Crystal  Space group  System  Functional  Remark  Result  lab value
Ba2H3NO6  P-62m, hexagonal  -  MACE-MPA-0 (machine-learned potential)  -  atomic volume 14 A^3/atom  volume = 13.09 Å³/atom (150 K, diffraction)
cubic CsI  -  -  GW (G0W0@PBE)  -  calculated band gap E_g 5.7 eV  band gap = 6.4 eV (B2 (CsCl type), at zero pressure)
Ge8S2Se5Te  Pm, monoclinic  -  rev-vdW-DF2  -  formation enthalpy -0.2 eV/atom  -
Mg14SnSb  Amm2, orthorhombic  (001)-plane biaxial strain: +1.2%  GGA-PBEsol  doubtful  strain energy E_s 1.708 meV atom⁻¹  -
Hf3NbO8  I-42m, tetragonal  uniaxially strained by -0.5% along [001]  GGA-PBEsol  -  atomic volume 11 A^3/atom  -
CaNSe3  R-3, rhombohedral  -  PBE+D3(BJ)  -  formation enthalpy -0.3 eV/atom  -
PbSe  -  sheet, +1% uniaxial strain in its plane, at right angles to a shortest lattice vector, other dimensions held  GFN1-xTB (tight binding)  -  lowest q = 0 optical phonon frequency ν_opt (minus sign if imaginary) 39.56 cm-1  -
RuPtPdNi  Pmmm, orthorhombic  [001], [010] shear strain component = +1.5%  GGA-PBEsol  -  average nearest-neighbor distance 2.647 Å; shortest Pt–X distance (X in the first shell) 2.647 Å; longest Pt–X distance (X = first-shell neighbor) 2.687 Å  -
AgTlI2  P4/mmm, tetragonal  -  r²SCAN  -  calculated band gap E_g 1.1 eV  -
BaCuAs  P63/mmc, hexagonal  at 1 gigapascals  r²SCAN  -  unit cell dimension a 4.318 Å; c-axis length 9.176 Å; crystal density 6.181 g/cc; average nearest-neighbor distance 2.791 Å; mean bond length between the As site and its 3 nearest neighbours 2.493 Å  BaCuAs (P63/mmc) at ambient pressure: a = 4.372 Å (X-ray diffraction)
NaBaIn3P4  P-43m  -  GGA-PBE  -  formation enthalpy -0.2 eV/atom  -
Mg2GeSiN4  Pc, monoclinic  -  r²SCAN  -  unit cell dimension a 5.078 Å; unit cell dimension b 5.384 Å; c-axis length 8.255 Å; crystal density 3.826 g/cc; average nearest-neighbor distance 1.838 Å; ∠(a, c) of the conventional cell 127.8 °  -
Sr3Ti2SnO9  P4/mmm, tetragonal  uniaxially strained by -1.6% along [001]  GGA-PBE  -  effective mass of electrons 0.62 m0  -
CdHgSSe  P3m1, trigonal  uniaxially strained by -1.5% along [11-20]  GGA-PBE  -  atomic volume 28 A^3/atom  -
Sr4MnSn3O12  P4/mmm, tetragonal  -  PBE+U  -  atomic volume 13 A^3/atom  -
Co6MoSi6  P6/mmm, hexagonal  -  GGA-PBEsol  -  atomic volume 11 A^3/atom  -
Sc2InGaO6  R3, rhombohedral  ordered, space group R3, 23% unlike pairs  DFT-LDA  -  calculated band gap E_g 2.9 eV  -
BaMnO3  P63mc, hexagonal  -  GGA-PBEsol  -  magnetization M 0.6 μB/atom  -
Pd3PtNi8  C2/m  -  GGA-PBE  -  calculated band gap E_g 0.0 eV  -
InCrO3  Pnma  -  r²SCAN  -  magnetization M 0.0 μB/atom  -
WCoNi2  Pmmm, orthorhombic  -  LDA (VWN)  not the ground state  magnetization M 0.0 μB/atom  -
ZnPbS2  P4mm, tetragonal  -  GGA-PBE  -  density of states within about 0.2 eV of the Fermi energy 0.131 states/eV per atom  -
MgZn4O5  C2/m, monoclinic  uniaxially strained by +2.25% along [001]  r2SCAN+D4  -  strain energy E_s 4.054 meV atom⁻¹; uniaxial tensile stress (negative in compression) 6.116 GPa  -
GeSi2  P3m1, trigonal  in the unit cell of SnSi2  LAK  -  calculated E_g (direct) 0.930 eV  -
KBiHf2O6  P4/mmm, tetragonal  -  r²SCAN  -  formation enthalpy -2.9 eV/atom  -
Ag2PbGeSe4  I-4, tetragonal  -  PET-MAD-S 1.6 (machine-learned potential)  -  formation enthalpy -0.3 eV/atom  -
MnFePdNi  P4mm, tetragonal  -  DFT-LDA  doubtful: it relaxed to a cell whose proportions differ from the given one's by over 8%  atomic volume 11 A^3/atom  -
SnSi7  P-4m2, tetragonal  in the unit cell of GeSi7  GGA-PBEsol  -  compression modulus 107 GPa  -
Li2TaNbO6  R3, rhombohedral  +2.25% biaxial strain parallel to (10-10), zero out-of-plane strain  MACE-MPA-0 (machine-learned potential)  -  strain energy E_s 5.996 meV atom⁻¹; half-trace of the in-plane stress tensor (compression negative) 3.447 GPa  -
FeCoNi2  Pmm2, orthorhombic  (010)-plane biaxial strain: +2.4%  MEAM (force field)  -  atomic volume 11 A^3/atom  -
CrAsS4  -  isolated sheet  LDA+U  not the ground state  magnetization M 0.5 μB/atom  -
Nb2Se5  C2/m, monoclinic  -  GGA-PBEsol  -  crystal density 4.917 g/cc; average nearest-neighbor distance 2.413 Å; unit cell dimension a 15.11 Å; unit cell dimension b 5.015 Å; c-axis length 5.179 Å; ∠(a, c) of the conventional cell 91.15 °  -